DFT results

crystal & symmetry & system & theory & remark & result & experiment \\
\hline
TaW7 & Im-3m & - & PET-OMAD-S (machine-learned potential) & - & bulk modulus B$_{0}$ 280 GPa & - \\
CaMg$_{2}$Sb$_{2}$ & P$\bar{3}$m1 & at 1 GPa & LDA & - & atomic volume 27 Å³ per atom & CaMg2Sb2 (P-3m1) at ambient pressure: volume = 28.51 Å³/atom (diffraction) \\
lithium fluoride & Fm$\bar{3}$m & at 3 GPa & PBEsol & doubtful & m$_{h}$* (harmonic average over directions) 2.278 mₑ & - \\
In$_{2}$ScN$_{3}$ & P$\bar{3}$m1 & - & PBEsol & - & bulk modulus B$_{0}$ 190 GPa & - \\
NbAl & I4$_{1}$/amd & - & PBEsol & - & a-axis length 3.909 Å; cell parameter along the c axis 8.641 Å; calculated density 6.030 g cm⁻³; ⟨d$_{NN}$⟩ 2.764 Å & - \\
pyrite-type OsS2 & Pa-3 & - & PET-OMat-S (machine-learned potential) & - & atomic volume 15 Å³ per atom & volume = 14.79 Å³/atom (diffraction) \\
NiAs-type magnesium sulfide & - & - & PBEsol & - & atomic volume 17 Å³ per atom & MgS (Fm-3m): volume = 17.61 Å³/atom (diffraction) \\
NiAs-type PtSn & P6$_{3}$/mmc & -3.6% biaxial strain in the (0001) plane & PBEsol & - & bulk resistivity at room temperature 11 μΩ-cm & - \\